DFT results

HSE06 hybrid DFT predicts that P on the C site (PC) (4-fold site) in Al6C3N2 (space group R-3m, rhombohedral) (substitution level 1/12) (remark: doubtful) has a computed largest E_g near the Fermi energy of 0.592 eV, a total spin magnetic moment of the cell of 0.500 Bohr magnetons and a maximum atom-resolved spin moment of 0.016 Bohr magnetons. HSE06 hybrid DFT gives C on the N site (CN) (site 1 of 6) in Sc4InAlN6 (space group Pmm2, orthorhombic) (substitution level 1/24) a computed largest E_g near the Fermi energy of 0.711 eV, a computed energy separation between the highest filled and lowest empty states of 0.711 eV, a total spin magnetic moment of the cell of 1 Bohr magnetons and a maximum atom-resolved spin moment of 0.462 Bohr magnetons. DD-RSH-CAM predicts that Cr on the Bi site (CrBi) in Bi2Al4O9 (space group Pbam, orthorhombic) (substitution level 1/4) has a computed largest E_g near the Fermi energy of 5.692 eV, a computed energy separation between the highest filled and lowest empty states of 5.692 eV, a total spin magnetic moment of the cell of 3 Bohr magnetons and a maximum atom-resolved spin moment of 2.944 Bohr magnetons. HSE06 hybrid DFT predicts that YSc2AlO6 (space group R3) has a computed largest E_g near the Fermi energy of 6.254 eV and a computed energy separation between the highest filled and lowest empty states of 6.254 eV. r2SCANh predicts that a neutral K monovacancy (VK) (7-fold site) in K2CuBr3 (space group Pnma, orthorhombic) (48-atom supercell) has a computed largest E_g near the Fermi energy of 3.033 eV, a total spin magnetic moment of the cell of 1 Bohr magnetons and a maximum atom-resolved spin moment of 0.133 Bohr magnetons. HSE06 hybrid DFT predicts that Ca2PtO4 (space group Pbam, orthorhombic) has a computed largest E_g near the Fermi energy of 2.861 eV and a computed energy separation between the highest filled and lowest empty states of 2.861 eV. DFT (PBEsol) predicts that PbHgSSe (space group P3m1, trigonal) has a computed largest E_g near the Fermi energy of 0.689 eV and a computed energy separation between the highest filled and lowest empty states of 0.689 eV. HISS gives a neutral Te vacancy (site 5 of 5) in CdHg5SeTe5 (space group P1) (24-atom cell) a computed largest E_g near the Fermi energy of 1.000 eV and a computed energy separation between the highest filled and lowest empty states of 1.000 eV. HSE06 hybrid DFT gives a neutral S monovacancy (VS) in ordered MgS0.25Te0.75 (space group Pmm2, orthorhombic) (32-atom supercell) a computed largest E_g near the Fermi energy of 1.997 eV and a computed energy separation between the highest filled and lowest empty states of 1.997 eV. TASK predicts that a neutral Mg-on-Cd antisite defect (MgCd) (site 5 of 6) in MgCd6Se6Te (space group R3m, rhombohedral) (42-atom supercell) has a computed largest E_g near the Fermi energy of 1.960 eV and a computed energy separation between the highest filled and lowest empty states of 1.960 eV. DD-RSH-CAM gives Bi2OS2 (space group P4/nmm, tetragonal) a computed largest E_g near the Fermi energy of 1.287 eV and a computed energy separation between the highest filled and lowest empty states of 1.287 eV. In experiments on Bi2OS2 (P4/nmm), the band gap is 0.99 eV (tetragonal layered, CeOBiS2 type, powder, diffuse reflectance). HSE06 hybrid DFT gives Ca2CdAsSb (space group Cmc21) a computed largest E_g near the Fermi energy of 1.324 eV and a computed energy separation between the highest filled and lowest empty states of 1.324 eV. DFT (PBEsol) gives Cr on the Si site (CrSi) (site 2 of 2) in two-layer pseudowollastonite (monocalcium silicate) (substitution level 1/6) (remark: doubtful) a computed largest E_g near the Fermi energy of 1.755 eV. r2SCAN meta-GGA predicts that N on the S site (NS) (next to 4 Cd) in Cd5HgS6 (space group P2, monoclinic) (substitution level 1/12) has a computed largest E_g near the Fermi energy of 1.006 eV and a computed energy separation between the highest filled and lowest empty states of 0.000 eV. rVV10 gives In on the Sn site (InSn) (next to 4 S and 2 Se) in Nb2Sn3S6Se4 (space group P1, triclinic) (substitution level 1/6) (remark: doubtful: it relaxed to a cell whose proportions differ from the given one's by over 8%) a computed largest E_g near the Fermi energy of 0.262 eV and a computed energy separation between the highest filled and lowest empty states of 0.000 eV. B3LYP predicts that antimony selenide iodide (space group Pnma, orthorhombic) has a computed largest E_g near the Fermi energy of 2.534 eV and a computed energy separation between the highest filled and lowest empty states of 2.534 eV. Experiment gives it a band gap of 1.7 eV (powder, diffuse reflectance).